Nb2ZrO6 (Immm) (-1.5% biaxial strain in the (001) plane) was studied in GGA-PBE, where its lattice parameter a equals 3.515 Å, its lattice parameter b equals 4.937 Å, its c lattice constant equals 10.82 Å, its ρ_calc equals 6.598 g/cc, its mean distance to the closest neighbouring atom equals 2.153 Å and its shortest center-to-vertex distance in the O coordination polyhedron equals 2.144 Å.

Within GGA-PBE, trigonal HfZrN₂ (P3m1) is found to have a lattice parameter a of 3.228 Å, a c lattice constant of 15.86 Å, a ρ_calc of 10.36 g/cc and a mean distance to the closest neighbouring atom of 2.266 Å.

Within PBE+D3(BJ), rhombohedral Bi2Se3 (R-3m) (at 6 GPa) is found to have a lattice parameter a of 4.022 Å, a c lattice constant of 27.11 Å, a ρ_calc of 8.589 g/cc, a mean distance to the closest neighbouring atom of 2.849 Å, a shortest center-to-vertex distance in the Se coordination polyhedron of 2.815 Å and a longest Se bond length in the first coordination shell of 2.987 Å. As measured, Bi2Se3 (R-3m) at ambient pressure has a density of 7.27 g/cm³ (solid at its melting point). As measured, Bi2Se3 (rhombohedral, R-3m) at ambient pressure has a = 4.14, c = 28.701 Å (300 K, hexagonal setting, powder XRD).

triclinic NaLiCu₂O₄ (P1̄) ((010) in-plane biaxial strain of +0.5%) was studied in GGA-PBE, where its lattice parameter a equals 3.458 Å, its lattice parameter b equals 5.157 Å, its c lattice constant equals 5.274 Å, its ρ_calc equals 4.134 g/cc, its mean distance to the closest neighbouring atom equals 1.949 Å and its shortest center-to-vertex distance in the Li coordination polyhedron equals 2.142 Å.

Within r²SCAN, monoclinic ZrSnGe₄Si₂O₁₆ (Cm) is found to have a lattice parameter a of 8.904 Å, a lattice parameter b of 5.824 Å, a c lattice constant of 9.991 Å, a ρ_calc of 5.791 g/cc, a mean distance to the closest neighbouring atom of 1.863 Å and a cell angle beta (conventional cell) of 115.9 deg.

tetragonal Ba₂MnReSb₄ (I4̄m2) (-0.75% strain applied along the [110] axis) was studied in GGA-PBE, where its lattice parameter a equals 4.322 Å, its c lattice constant equals 25.07 Å, its ρ_calc equals 7.110 g/cc, its mean distance to the closest neighbouring atom equals 2.991 Å, its shortest center-to-vertex distance in the Re coordination polyhedron equals 2.690 Å and its longest Re bond length in the first coordination shell equals 2.690 Å.

monoclinic InGaO3 (C2/m) (+1.6% biaxial strain in the (001) plane) was studied in GGA-PBEsol, where its lattice parameter a equals 13.21 Å, its lattice parameter b equals 3.284 Å, its c lattice constant equals 5.963 Å, its ρ_calc equals 6.107 g/cc, its mean distance to the closest neighbouring atom equals 1.910 Å and its shortest center-to-vertex distance in the O coordination polyhedron equals 1.832 Å.

orthorhombic Ge₃Si₅ (Cmm2) was studied in GGA-PBE, where its lattice parameter a equals 7.880 Å, its lattice parameter b equals 7.890 Å, its c lattice constant equals 5.576 Å, its ρ_calc equals 3.432 g/cc, its mean distance to the closest neighbouring atom equals 2.400 Å and its shortest center-to-vertex distance in the Ge coordination polyhedron equals 2.425 Å.

Within GGA-PBEsol, rhombohedral Fe₇O₈ (R3̄m) (-4.5% strain applied along the [0001] axis) is found to have a lattice parameter a of 5.952 Å, a c lattice constant of 14.30 Å, a ρ_calc of 5.891 g/cc, a mean distance to the closest neighbouring atom of 2.064 Å, a shortest center-to-vertex distance in the Fe coordination polyhedron of 2.040 Å and a longest Fe bond length in the first coordination shell of 2.103 Å.

Within r²SCAN, trigonal ZrMo₃N₄ (P3̄m1) is found to have a lattice parameter a of 2.900 Å, a c lattice constant of 11.52 Å, a ρ_calc of 8.614 g/cc and a mean distance to the closest neighbouring atom of 2.186 Å.

monoclinic SnSi₂O₆ (C2) ((010) in-plane biaxial strain of -1.2%) was studied in GGA-PBE, where its lattice parameter a equals 9.243 Å, its lattice parameter b equals 4.980 Å, its c lattice constant equals 5.692 Å, its ρ_calc equals 3.433 g/cc, its mean distance to the closest neighbouring atom equals 1.675 Å and its shortest center-to-vertex distance in the Si coordination polyhedron equals 1.636 Å.

hexagonal Al₂BN₃ (P6₃mc) (at 8 GPa) was studied in r²SCAN, where its lattice parameter a equals 2.916 Å, its c lattice constant equals 14.17 Å, its ρ_calc equals 3.399 g/cc, its mean distance to the closest neighbouring atom equals 1.703 Å, its shortest center-to-vertex distance in the N coordination polyhedron equals 1.507 Å and its longest N bond length in the first coordination shell equals 1.871 Å.

Within r²SCAN, rhombohedral TiNbCo₃Al₃ (R3̄m) is found to have a lattice parameter a of 5.375 Å, a c lattice constant of 12.77 Å, a ρ_calc of 6.216 g/cc and a mean distance to the closest neighbouring atom of 2.633 Å.

monoclinic HfZr₂SiO₈ (C2/m) was studied in GGA-PBEsol, where its lattice parameter a equals 9.235 Å, its lattice parameter b equals 6.219 Å, its c lattice constant equals 4.729 Å, its ρ_calc equals 6.323 g/cc, its mean distance to the closest neighbouring atom equals 1.914 Å and its cell angle beta (conventional cell) equals 90.09 deg.

orthorhombic MnFe₂Pd₄Ni₅ (Pmm2) ((100) in-plane biaxial strain of -1.2%) was studied in GGA-PBEsol, where its lattice parameter a equals 3.734 Å, its lattice parameter b equals 3.646 Å, its c lattice constant equals 10.71 Å, its ρ_calc equals 10.09 g/cc, its mean distance to the closest neighbouring atom equals 2.498 Å and its shortest center-to-vertex distance in the Mn coordination polyhedron equals 2.556 Å.

Within GGA-PBEsol, rhombohedral CaZrPd₄Sb₂ (R3̄m) (at 2 GPa) is found to have a lattice parameter a of 4.655 Å, a c lattice constant of 23.36 Å, a ρ_calc of 9.097 g/cc, a mean distance to the closest neighbouring atom of 2.734 Å and a ⟨d⟩ from the Sb site to its 14 NNs of 3.071 Å.